Experiment gives CsBi4Te6 (C2/m) a = 51.92, b = 4.402, c = 14.512 Å (single crystal, 293 K, single-crystal X-ray diffraction, on the paper's own axes). According to HSE06 hybrid DFT, CsBi4Te6 (C2/m) has a lattice constant a of 52.313 Å, a unit-cell parameter b of 4.409 Å, a c lattice constant of 14.696 Å and a β of 100.27 °.